Computed values

crystal  space group  system  theory  theoretical band gap [eV]  measured
TiSi₂GeO₈  P1̄  -  GW (G0W0 from PBEsol)  3.9  -
La3NbO7  Cmcm  +2.4% uniaxial strain along [100]  HSE06@PBE  4.8  unstrained La3NbO7 (phase not stated): band gap 3.9 eV (powder)
Fe₃Ir₄Ni₂Si₃  P3̄m1  -  PBE  0.0  -
GeO2  P42/nmc  -  HSE06  3.9  GeO2 (rutile, P42/mnm): band gap 4.68 eV (10 K, optical absorption)
MgCdZn2S4  P3m1  P3m1 order with 10% unlike pairs  r²SCAN  2.1  -
Sn₃Ge  P3m1  at the lattice parameters of Sn₃Si  TPSS  0.0  -
Mo2Se3Te  P3m1  -  r²SCAN  0.7  Mo2Se3Te (alloy, P63/mmc): optical gap 1.42 eV (1 layer, photoluminescence peak)
HfSn3S8  P2/m  -0.5% biaxial strain in the (001) plane  HSE06@PBE  1.0  -
ZrCo₆Ge₃Si₃  P6̄m2  +1.6% uniaxial deformation along [11̄00], cell otherwise fixed  LAK  0.0  -
CsPbClI₂  Pmmm  -  RPBE+D3  2.3  -
HfZr4O10  I4/mmm  -2.25% biaxial strain in the (001) plane, other dimensions held  PBEsol  3.2  -
huntite-type YSc₃B₄O₁₂  -  -  LDA  4.5  -
BaIn₂HfO₆  P4/mmm  -  HSE06  2.3  -
InGaS₂  -  atomically thin sheet, at the lattice parameters of InGaSe₂  HSE06@PBE  2.0  -
Zr4Co4BiSb3  P-43m  -  HSE06  1.5  -
MoVP₂Br₂  P6̄m2  at the lattice parameters of MoVP₂Cl₂  r2SCAN+rVV10  0.0  -
La2CH2  I-4m2  at 4 GPa  r²SCAN  0.0  -
WPbS₂Se₂  P3m1  -  PBE  0.0  -
ZrSi₇C₈  P3m1  -  B3LYP  2.1  -
Nd₂MnO₄  Fmmm  at the lattice parameters of Nd₂CoO₄  r²SCAN  0.0  -
VMoAs₂  P6̄m2  -  LDA  0.0  -
Hf₂ZrTiO₈  I4̄  -  r²SCAN  3.8  -
barium titanium oxide (BaTiO₃)  Amm2  -  HSE06  3.5  BaTiO3 (tetragonal perovskite): band gap 3.2 eV (approximate value)
Cs2BaV4O12  P4/mmm  -  PBE+U  2.8  -